Q: What does PBE give for CoCu [#25] ((001) biaxial strain, ε = -1.5%)?
A: The theoretical VBM–CBM gap is 0.00 eV.

Task: estimate the PBE+D3 result for MgZn4Se5 [R3m].
Answer: electron effective mass 0.11 mₑ

Q: What does PBEsol give for CoAgAl2 [#123] ((001) biaxial strain, ε = -3%)?
A: The magnetic moment is 0.10 Bohr magnetons per atom.

Q: What does B3LYP give for O3-type NaCrS2 [R-3m] (-3% biaxial strain in the (0001) plane, other dimensions held)?
A: The magnetic moment is 0.75 Bohr magnetons per atom.

Q: What does PET-OMAD-S (machine-learned potential) give for CaCdZn [#46] ((001) plane strained biaxially by +3%, remaining dimensions unchanged)?
A: The E_strained − E_unstrained is 12.65 meV/atom and the mean in-plane normal stress in the tension-positive convention is 2.825 GPa.

Task: estimate the PBEsol result for GaFeO3 [#148] (uniaxial strain ε = -4.5% along [1-100]).
Answer: maximum atom-resolved spin moment 3.837 μ_B, E_strained − E_unstrained 15.94 meV/atom and stress along the uniaxial loading direction (positive for tension) -11.37 GPa
When unstrained GaFeO3 (Pc2_1n, Pna21) is measured, the ordered moment is 3.9 μB (for Fe, Fe1 site).

Task: estimate the PBE result for a sheet of ordered Hf0.5Zr0.5S2 (+1.2% uniaxial strain along the shortest lattice vector).
Answer: ionization potential (IP) 6.46 eV

Q: What does r2SCAN+D4 give for cubic perovskite RbMgF3?
A: The static ε_r is 5.7.

Task: estimate the PBEsol result for beta-quartz SiO2 (uniaxial strain ε = +2% along [0001]).
Answer: electron effective mass 0.52 mₑ
Experimentally, SiO2 (amorphous) has an electron mass of 0.5 m_e (film, tunnelling effective mass, thermally grown thin oxide, Fowler-Nordheim tunnelling).

Task: estimate the PBEsol result for Y6CoBr10 [#2].
Answer: a-axis length 7.160 Å, b-axis lattice constant 8.838 Å, length of lattice vector c 9.001 Å, ρ_calc 4.531 g/cm³, mean nearest-neighbor separation 2.739 Å and distance from cobalt to the closest atom in its first coordination shell 2.503 Å

Task: estimate the LDA result for CoNiSi [#194] (fixed PdNiSi cell).
Answer: magnetic moment 0.00 Bohr magnetons per atom

Q: What does MACE-MPA-0 (machine-learned potential) give for CdZnGeO4 [Imma]?
A: The minimum optical phonon frequency ω_min at the Γ point (imaginary modes negative) is 61.35 cm^-1.

Q: What does PBE give for HgRuAs2 [R3m] (remark: doubtful: it includes the strain energy of another functional's geometry)?
A: The heat of formation is 0.28 eV/atom.

Q: What does PBEsol give for LuInGa2O6 [#164]?
A: The K_0 is 185 GPa.

Q: What does LDA give for BaCaVO4 [#107]?
A: The volume is 13.0 Å³/atom.

Q: What does PBEsol give for cryolite-type Na3ScF6 ((001) biaxial strain, ε = +2%)?
A: The a-axis length is 5.684 Å, the b-axis lattice constant is 5.928 Å, the length of lattice vector c is 9.695 Å, the ρ_calc is 2.816 g/cm³, the mean nearest-neighbor separation is 2.107 Å and the distance from scandium to the closest atom in its first coordination shell is 2.017 Å.
When Na3ScF6 (P21/c) is measured, a = 5.602 Å (diffraction, on the paper's own axes). When unstrained Na3ScF6 (β, P21/c) is measured, the density is 2.87 g/cm³ (X-ray density, X-ray diffraction).